Calculated properties

MEAM (force field) gives V3Co in Pm-3n (+1% uniaxial strain along [110]) a volume of 13 A^3/atom.

r2SCAN gives tetragonal Pt<sub>3</sub>Sc<sub>2</sub>Ca in P4/mmm, No. 123 (-3% axial strain in the [001] direction) a volume of 19 A^3/atom.

HSE06 predicts that tetragonal LiPt<sub>8</sub> in I4/mmm, No. 139 has a calculated E<sub>gap</sub> of 0.0 eV.

PBEsol predicts that rhombohedral Al<sub>2</sub>Co<sub>3</sub>Se<sub>6</sub> in R3, No. 146 (ferromagnetic alignment) has an a-axis length of 6.531 Å, a cell length c of 18.66 Å, a ρ of 5.093 g/cm³ and an average distance from each atom to its closest neighbor of 2.304 Å.

PET-OMAD-S (machine-learned potential) gives monoclinic Zr<sub>2</sub>Ta<sub>2</sub>S<sub>6</sub>TeSe in Cm, No. 8 a G<sub>VRH</sub> of 21.94 GPa, an isotropic Young's modulus in the Voigt–Reuss–Hill (VRH) scheme of 52.24 GPa, a Poisson's ratio (Hill) of 0.191, a speed of sound (longitudinal, polycrystalline) of 3.101 km/s, a transverse acoustic velocity v<sub>T</sub> in polycrystalline form of 1.917 km/s and a Debye characteristic temperature from elastic data of 225.1 K.

PBEsol+DMFT predicts that trigonal AlCuF<sub>6</sub> in P-3, No. 147 (biaxially strained by -2.4% in the (0001) plane) has a largest persistent d-electron local moment in the paramagnet of 1.803 μ_B and a maximum instantaneous local moment of a d shell of 1.849 μ_B.

r2SCAN gives Li3SbS3 in R-3 (-1% biaxial strain in the (0001) plane) a volume of 21 A^3/atom.

In experiments on unstrained AgInSe2 (I-42d), the volume is 27.00 Å³/atom (diffraction). rSCAN gives chalcopyrite AgInSe2 in I-42d (+1.6% uniaxial strain along [001]) a volume of 28 A^3/atom.

PBEsol gives cubic perovskite BaNbO3 in Pm-3m an electronic DOS in a window of about ±0.2 eV centered on the Fermi energy of 0.246 states/eV per atom.

LDA predicts that cubic Pd<sub>3</sub>Se<sub>4</sub> in Fd-3m, No. 227 has an electronic DOS in a window of about ±0.4 eV centered on the Fermi energy of 0.530 states/eV per atom.

WC gives tetragonal HgCdMg<sub>2</sub>Te<sub>4</sub> in I-4, No. 82 (remark: doubtful: it includes the strain energy of another functional's geometry) an E<sub>f</sub> of -0.5 eV/atom.

PBEsol predicts that BaCa3Rh6Cu2 in R3m has a volume of 17 A^3/atom.

PBEsol predicts that AgVI4 in C2 has a ρ of 4.878 g/cm³, an average distance from each atom to its closest neighbor of 2.601 Å, an a-axis length of 8.839 Å, a cell length b of 11.61 Å, a cell length c of 6.245 Å and an angle between the a and c axes of the conventional cell of 134.9 deg.

HSE06 gives trigonal IrKS<sub>2</sub> in P-3m1, No. 164 a volume of 20 A^3/atom.

HSE06 predicts that orthorhombic Cd<sub>3</sub>MgSe<sub>3</sub>Te in Amm2, No. 38 has a calculated E<sub>gap</sub> of 1.5 eV.

r2SCAN predicts that rhombohedral Ni<sub>3</sub>Ru<sub>2</sub>Co<sub>2</sub> in R3m, No. 160 has a total magnetic moment per atom of 0.8 μ_B/atom.

r2SCAN predicts that monoclinic PuK<sub>2</sub>Cl<sub>6</sub> in C2/m, No. 12 has a total magnetic moment per atom of 0.4 μ_B/atom.

LDA gives ZnPo in P63mc (+2% biaxial strain in the (0001) plane) a calculated E<sub>gap</sub> of 0.0 eV.

GFN1-xTB (tight binding) predicts that Ge3PbC6 in R3m has a volume of 12 A^3/atom.

DD-r²SCANH predicts that 2H-AlAgO<sub>2</sub> (biaxially strained by -1.2% in the (11-20) plane) has a lowest photon energy hν with α ≥ 10 μm⁻¹ of 4.866 eV, a reflectance R at λ = 589 nm of 13.31 %, a refractive index at a wavelength of 589 nm of 2.149, an absorption index k at 589 nm of 0.000, a refractive index at a wavelength of 193 nm of 2.513 and an absorption index k at 193 nm of 1.705.

HSE06 gives cubic RhMnTiGe in F-43m, No. 216 an E<sub>f</sub> of -0.4 eV/atom.

rVV10 predicts that monoclinic C<sub>6</sub>H<sub>14</sub>Cl<sub>4</sub>CoN<sub>2</sub> in P2<sub>1</sub>/c, No. 14 has an E<sub>f</sub> of -0.4 eV/atom.

PET-OMat-S (machine-learned potential) gives orthorhombic Al<sub>3</sub>GaMn in Imma, No. 74 (biaxially strained by +0.75% in the (001) plane) a strain energy per atom of 1.138 meV/atom and an average of the two in-plane principal stresses (tension taken as positive) of 1.531 GPa.

PBEsol gives Hf2Ni2AlAs in I-42d (+1% uniaxial strain along [001]) a calculated E<sub>gap</sub> of 0.4 eV.